HfSnO4 [Cmmm], +2% strain along the [010] axis, no transverse cell relaxation | PBE0@PBE | calculated bandgap: 4.81 eV
tetragonal BaTiO3 [P4mm] | GW (G0W0@LDA) | calculated bandgap: 3.40 eV; vs experiment: band gap = 3.3 eV (perovskite, approximate)
ordered InSe0.5S0.5, 2D slab, biaxial in-plane strain ε = +1.2% | BLYP | calculated bandgap: 0.88 eV
ordered ZnS0.5Se0.5 [P3m1], under biaxial strain of -3.6% in the (0001) plane | PBEsol+D3(BJ) | calculated bandgap: 1.36 eV
Pb2HfSnO6 [Pmm2] | DFT-LDA | calculated bandgap: 2.31 eV
Hf2SiN4 [I-42d] | HSE06 hybrid DFT | calculated bandgap: 2.66 eV
CdSn3O4 [Cm] | HSE06@PBE | calculated bandgap: 1.48 eV
cubic Laves phase lanthanum dialuminide, under an applied pressure of 4.5 GPa | PBEsol+D3(BJ)+SOC | calculated bandgap: 0.00 eV; vs experiment: LaAl2 (Fd-3m) at ambient pressure: band gap = 0 eV (a metal, no gap)
ScGe2SbTe5 [P3m1], under an applied pressure of 6 GPa | HSE06 hybrid DFT (remark: doubtful: the step to a band edge, which was taken from another method's bands, may not hold here) | calculated bandgap: 0.25 eV
rhombohedral KNbO3 [R3m] | GW (G0W0@PBE) | calculated bandgap: 3.41 eV
ordered Zn0.5Cd0.5Te [P3m1] | HSE06@PBE | calculated bandgap: 1.34 eV
ordered Ga0.5Al0.5N [F-43m] | DFT (PBEsol) | calculated bandgap: 2.65 eV